HISS run on ScIn3GaN5 in R3m, (11-20) surface, 5.2 Å film finished: electron affinity = 3.6 eV
HSE06@PBE run on 2H-WS₂, nanosheet, 3-layer stack finished: electron affinity = 3.6 eV [measured: WS2 (R3m): electron affinity 3.62 eV (film, 1 layer, inverse photoemission with UPS)]
BEEF-vdW run on TlAsTe₂ in R3m, rhombohedral, (11-20) slab, 6.2 Å thin film finished: electron affinity = 4.2 eV
r2SCAN meta-GGA run on Si₄CGe₃ in P3m1, trigonal, (11-20) slab, 9.2 Å thin film finished: electron affinity = 4.6 eV